chromium niobate (I4_1md, No. 109) | HSE | calculated minimum vertical gap between the valence and conduction bands 3.61 eV; vs experiment: CrNbO4 (alloy, P42/mnm): band gap 2.39 eV (UV-vis diffuse reflectance)
AcPdGa (P-6m2, No. 187) | r²SCAN | D(E_F) with spin-orbit interaction 0.69 per eV per atom
LaMgGeH (P4/nmm) | r²SCAN | bare plasma frequency ω_pl 0.54 eV | Fermi velocity v_F (rms) 3.00 ×10⁵ m/s | λ × ρ_0 548 ×10⁻¹⁶ Ω m²
Mg2PdZnGa (P2_1/m, No. 11) | r²SCAN | resistivity–mean free path product along the worst axis 23.1 ×10⁻¹⁶ Ω m²
CaWN3 (C2/m, No. 12) | r²SCAN | avg. Bader charge (Ca) 1.54 e | avg. Bader charge (W) 2.49 e | avg. Bader charge (N) -1.34 e
nickel selenate (C2/c, No. 15) | r2SCAN+U | elastic constant C46 9.0 GPa
Ba3Ga2GeSi (Imm2, No. 44) | r²SCAN | bulk elastic modulus 37 GPa
LaRhGe (P21/c) | r²SCAN | absorption cross section per particle volume (C_abs/V) for a small sphere immersed in water, 400 to 700 nm 19 μm²/μm³ | absorption cross section per particle volume (C_abs/V) for a small sphere immersed in water, 700 to 1350 nm 5.6 μm²/μm³